{"compound": "cobalt monoboride (CoB)", "space_group": "Cmcm", "method": "rev-vdW-DF2", "remark": "without LO-TO splitting", "highest zone-center phonon [cm-1]": 674}
{"compound": "ZrO2", "space_group": "P42/nmc", "system": "+2.4% uniaxial strain along [110]", "method": "PBEsol", "remark": "without LO-TO splitting", "highest zone-center phonon [cm-1]": 635, "expt.": "unstrained ZrO2 (tetragonal, P42/nmc): highest zone-centre phonon = 648 cm⁻¹ (powder, Raman spectroscopy)"}
{"compound": "ZrTiN2O", "space_group": "Cm", "method": "MACE-MPA-0 (machine-learned potential)", "remark": "without LO-TO splitting", "highest zone-center phonon [cm-1]": 702}
{"compound": "SnSb", "space_group": "P4/mmm", "system": "+0.75% uniaxial strain along [110]", "method": "WC", "remark": "without LO-TO splitting", "highest zone-center phonon [cm-1]": 120}
{"compound": "RuNiCo2 intermetallic", "space_group": "P4/mmm", "method": "PET-OMat-S (machine-learned potential)", "remark": "without LO-TO splitting", "highest zone-center phonon [cm-1]": 231}
{"compound": "rock salt lanthanum monoantimonide", "space_group": "Fm-3m", "system": "ε_biax = +1.5% in the (001) plane", "method": "revPBE+D3(BJ)-ATM", "remark": "without LO-TO splitting", "highest zone-center phonon [cm-1]": 134}
{"compound": "ordered Hf0.5Zr0.5SiO4", "space_group": "I-4m2", "method": "PBEsol", "remark": "without LO-TO splitting", "highest zone-center phonon [cm-1]": 1000, "expt.": "Hf0.5Zr0.5SiO4 (alloy, I41/amd): highest zone-centre phonon = 1014 cm⁻¹ (Raman spectroscopy)"}
{"compound": "4H-germanium", "method": "PBE+rVV10L", "remark": "without LO-TO splitting", "highest zone-center phonon [cm-1]": 274, "expt.": "Ge (diamond type, Fd-3m): highest zone-centre phonon = 301 cm⁻¹ (Raman scattering)"}
{"compound": "Zr3HfO8", "space_group": "P-4m2", "system": "+2.25% biaxial strain in the (001) plane, other dimensions held", "method": "MACE-MPA-0 (machine-learned potential)", "remark": "without LO-TO splitting", "highest zone-center phonon [cm-1]": 631}
{"compound": "α-diplatinum silicide", "system": "+0.5% uniaxial strain parallel to [001]", "method": "CHGNet 0.3.0 (machine-learned potential)", "remark": "without LO-TO splitting", "highest zone-center phonon [cm-1]": 213}
{"compound": "MnNiCo6", "space_group": "P4/mmm", "method": "MACE-MPA-0 (machine-learned potential)", "remark": "without LO-TO splitting", "highest zone-center phonon [cm-1]": 228}
{"compound": "BN", "system": "sheet, +2.4% biaxial strain in its plane", "method": "PBE", "remark": "without LO-TO splitting", "highest zone-center phonon [cm-1]": 1214}